Simulation summary

We ran r2SCANh on chalcopyrite AgAlSe2 and found that its volume is 24.6 Å³/atom. Measurements on AgAlSe2 (I-42d) find a volume of 23.83 Å³/atom (diffraction).

We ran r2SCAN on Y4GaS3 in I4/mmm, #139 and found that its volume is 22.4 Å³/atom.